Calculated properties

r2SCAN gives Lu2Cr2CSi2 (Fmmm) a volume of 15 Å3/atom.
r2SCAN+SOC predicts that Ga₂PdIrLa (P4/nmm) has a volume of 19 Å3/atom.
PET-OMat-S (machine-learned potential) predicts that Ni5O8 (C2/m) (remark: not the ground state) has a volume of 10 Å3/atom.
PBEsol gives AuNiLa₂Mg₄ (Amm2) a volume of 23 Å3/atom.
PBEsol gives FeCd₄OTe₃Se (P1) a volume of 27 Å3/atom.
r2SCAN predicts that ZnPt₃Sb₂ (Cmcm) has a volume of 19 Å3/atom.
r2SCAN+D3(BJ) gives Pd4Te3SeI8 (Cm) a volume of 30 Å3/atom.
HSE06 predicts that antiperovskite TlTi₃C has a volume of 15 Å3/atom.
r2SCAN gives Ni₆FeCo₂ (P1̄) a volume of 11 Å3/atom.
PET-OMat-S (machine-learned potential) predicts that CsK3NiO4 (Cm) has a volume of 21 Å3/atom.
r2SCAN gives Co₃Si₂Ge (P3̄m1) a volume of 11 Å3/atom.
r2SCAN predicts that Al₂Cu₃ (R3̄m) has a volume of 13 Å3/atom.
PBEsol predicts that ordered Zr₀.₆₂₅Ti₀.₃₇₅Se (Cm) has a volume of 19 Å3/atom.
LDA predicts that In2GaAlAs4 (Amm2) has a volume of 25 Å3/atom.
PBEsol gives HfCu₂BaSe₄ (I222) a volume of 26 Å3/atom.
In the lab, SnSe (Fm-3m) shows a volume of 27.27 Å³/atom (diffraction). LDA predicts that rock-salt tin selenide (Fm3̄m) has a volume of 26 Å3/atom.